Formula; Symmetry; System; Method; Remark; Result; experiment
hexagonal Ba2PdNiSb2; P-6m2; -1.2% (0001) biaxial strain; DFT (PBEsol); -; "a-axis length 4.412 Å; cell length c 9.865 Å; mass per unit volume 6.822 g/cm3; ⟨dNN⟩ 2.874 Å; minimum distance from Pd to its nearest neighbors 2.547 Å; distance from palladium to the furthest atom in its first coordination sphere 2.547 Å"; -
cubic Cr4SnS8; F-43m; spin-parallel state; DFT (PBEsol); -; "a-axis length 9.989 Å; mass per unit volume 3.886 g/cm3; ⟨dNN⟩ 2.366 Å"; -
hexagonal TiCr2AlC2; P6_3/mmc; uniaxially strained by +2% along [0001]; DFT (PBEsol); -; "a-axis length 2.863 Å; cell length c 18.03 Å; mass per unit volume 5.265 g/cm3; ⟨dNN⟩ 2.104 Å; minimum distance from C to its nearest neighbors 1.949 Å; distance from carbon to the furthest atom in its first coordination sphere 2.129 Å"; "unstrained TiCr2AlC2 (P63/mmc): density 5.04 g/cm³ (ceramic); unstrained TiCr2AlC2 (P63/mmc): a = 2.926, c = 17.867 Å (295 K, powder X-ray diffraction)"
monoclinic TaNb4VC3; Cm; -; r2SCAN meta-GGA; -; "a-axis length 15.94 Å; unit cell dimension b 3.113 Å; cell length c 4.911 Å; mass per unit volume 8.718 g/cm3; ⟨dNN⟩ 2.136 Å; interaxial angle β in the conventional cell 91.64 degrees"; -
hexagonal CaIrO3; P6_322; +1% (0001) biaxial strain; r2SCAN meta-GGA; -; "a-axis length 5.536 Å; cell length c 5.164 Å; mass per unit volume 6.793 g/cm3; ⟨dNN⟩ 2.097 Å; minimum distance from Ca to its nearest neighbors 2.383 Å; distance from calcium to the furthest atom in its first coordination sphere 2.383 Å"; -
CoNi3Se4; P-43m; -; DFT (PBEsol); -; "a-axis length 5.213 Å; mass per unit volume 6.457 g/cm3; ⟨dNN⟩ 2.290 Å; minimum distance from Se to its nearest neighbors 2.284 Å; distance from selenium to the furthest atom in its first coordination sphere 2.333 Å"; -
Fe3Co4Pd; Pm; -0.75% biaxial strain in the (001) plane; DFT (PBEsol); -; "a-axis length 5.627 Å; unit cell dimension b 2.756 Å; cell length c 5.856 Å; mass per unit volume 9.321 g/cm3; ⟨dNN⟩ 2.403 Å; minimum distance from Pd to its nearest neighbors 2.536 Å"; -
tetragonal MnRh2In; P4/mmm; -; r2SCAN meta-GGA; -; "a-axis length 3.130 Å; cell length c 6.226 Å; mass per unit volume 10.22 g/cm3; ⟨dNN⟩ 2.686 Å; minimum distance from In to its nearest neighbors 2.747 Å; distance from indium to the furthest atom in its first coordination sphere 3.130 Å"; -
orthorhombic ZrCoSi; Pnma; +1.2% (010) biaxial strain; r2SCAN meta-GGA; -; "a-axis length 6.531 Å; unit cell dimension b 3.808 Å; cell length c 7.161 Å; mass per unit volume 6.648 g/cm3; ⟨dNN⟩ 2.453 Å; minimum distance from Si to its nearest neighbors 2.320 Å"; -
calcium ferrite-type CaAl2O4; -; -; r2SCAN meta-GGA; -; "a-axis length 8.914 Å; unit cell dimension b 2.868 Å; cell length c 10.32 Å; mass per unit volume 3.978 g/cm3; ⟨dNN⟩ 1.973 Å; minimum distance from O to its nearest neighbors 1.891 Å"; "a = 8.92, b = 2.871, c = 10.316 Å (powder, X-ray diffraction, on the paper's own axes); CaAl2O4 (orthorhombic): density 2.98 g/cm³ (single crystal)"
orthorhombic ordered Hf0.75Ti0.25O2; Pmmm; under 3 GPa pressure; r2SCAN meta-GGA; -; "a-axis length 3.520 Å; unit cell dimension b 4.963 Å; cell length c 7.000 Å; mass per unit volume 9.661 g/cm3; ⟨dNN⟩ 2.124 Å; minimum distance from Ti to its nearest neighbors 2.097 Å"; -
MgZn6S6Se; R3m; -2% biaxial strain in the (0001) plane; r2SCAN meta-GGA; -; "a-axis length 3.785 Å; cell length c 67.20 Å; mass per unit volume 4.111 g/cm3; ⟨dNN⟩ 2.332 Å; minimum distance from S to its nearest neighbors 2.313 Å; distance from sulfur to the furthest atom in its first coordination sphere 2.448 Å"; -
orthorhombic CeRu2CP; Cmcm; +0.75% (001) biaxial strain; r2SCAN meta-GGA; -; "a-axis length 3.890 Å; unit cell dimension b 11.12 Å; cell length c 6.993 Å; mass per unit volume 8.463 g/cm3; ⟨dNN⟩ 2.148 Å; minimum distance from Ce to its nearest neighbors 2.673 Å"; CeRu2CP (Cmcm): a = 3.89 Å (on the paper's own axes)
monoclinic La4As2SbBi; P2/m; uniaxially strained by -2.4% along [100]; r2SCAN meta-GGA; -; "a-axis length 7.628 Å; unit cell dimension b 4.539 Å; cell length c 7.937 Å; mass per unit volume 6.633 g/cm3; ⟨dNN⟩ 3.135 Å; minimum distance from As to its nearest neighbors 3.088 Å"; -
Ni; Fm-3m; +1.5% uniaxial strain along [111]; r2SCAN meta-GGA; -; "a-axis length 3.488 Å; mass per unit volume 9.191 g/cm3; ⟨dNN⟩ 2.451 Å; minimum distance from Ni to its nearest neighbors 2.451 Å; distance from nickel to the furthest atom in its first coordination sphere 2.481 Å; mean transverse strain ε_trans -0.329 %"; "unstrained Ni (cubic, Fm-3m): a = 3.52 Å (300 K); unstrained Ni (fcc, Fm-3m): density 8.9 g/cm³ (298 K)"
orthorhombic YCrFeCoC; Pmmm; -4.5% (001) biaxial strain; DFT (PBEsol); -; "a-axis length 3.713 Å; unit cell dimension b 3.717 Å; cell length c 4.068 Å; mass per unit volume 7.918 g/cm3; ⟨dNN⟩ 2.046 Å; minimum distance from C to its nearest neighbors 1.856 Å"; -
Zn4InAlO7; P63/mmc; -; r2SCAN meta-GGA; -; "a-axis length 3.250 Å; cell length c 32.82 Å; mass per unit volume 5.699 g/cm3; ⟨dNN⟩ 1.955 Å"; a = 3.277, c = 32.72 Å ((1,4)-type)
ScSnN; P-6m2; at 10 GPa; r2SCAN meta-GGA; -; "a-axis length 3.253 Å; cell length c 10.37 Å; mass per unit volume 6.209 g/cm3; ⟨dNN⟩ 2.340 Å; average first-shell bond length around the Sn site 2.988 Å"; -
tetragonal MnNi2In3; P4/mmm; under 6 GPa pressure; DFT (PBEsol); -; "a-axis length 3.016 Å; cell length c 9.763 Å; mass per unit volume 9.665 g/cm3; ⟨dNN⟩ 2.665 Å; minimum distance from In to its nearest neighbors 2.645 Å; distance from indium to the furthest atom in its first coordination sphere 3.138 Å"; -
Mn6S4SeTe; Cm; +1% uniaxial strain along [001]; HSE06 hybrid DFT; not the ground state; "a-axis length 21.49 Å; unit cell dimension b 4.116 Å; cell length c 7.225 Å; mass per unit volume 3.672 g/cm3; ⟨dNN⟩ 2.493 Å; minimum distance from Se to its nearest neighbors 2.579 Å"; -
B2 VRu; Pm-3m; started as CsCl type; r2SCAN meta-GGA; -; "a-axis length 2.990 Å; mass per unit volume 9.443 g/cm3; ⟨dNN⟩ 2.589 Å; shortest distance between ruthenium and a neighbouring atom 2.589 Å"; a = 3 Å (diffraction)
rhombohedral Ni5Sn; R32; spin-restricted; DFT (PBEsol); -; "a-axis length 4.412 Å; cell length c 12.55 Å; mass per unit volume 9.703 g/cm3; ⟨dNN⟩ 2.506 Å"; -
cubic Y2Ir6B; Fm-3m; -; r2SCAN meta-GGA; -; "a-axis length 8.203 Å; mass per unit volume 16.15 g/cm3; ⟨dNN⟩ 2.295 Å; minimum distance from B to its nearest neighbors 2.121 Å; distance from boron to the furthest atom in its first coordination sphere 2.121 Å"; -
cubic Cs2SiF6; Fm-3m; -2% (111) biaxial strain; HSE06 hybrid DFT; -; "a-axis length 8.950 Å; mass per unit volume 3.783 g/cm3; ⟨dNN⟩ 2.025 Å; minimum distance from Si to its nearest neighbors 1.697 Å; distance from silicon to the furthest atom in its first coordination sphere 1.697 Å; ε⊥ (normal to the (111) plane) 2.006 %"; unstrained Cs2SiF6 (K2PtCl6 type (J1_1), Fm-3m): a = 8.89 Å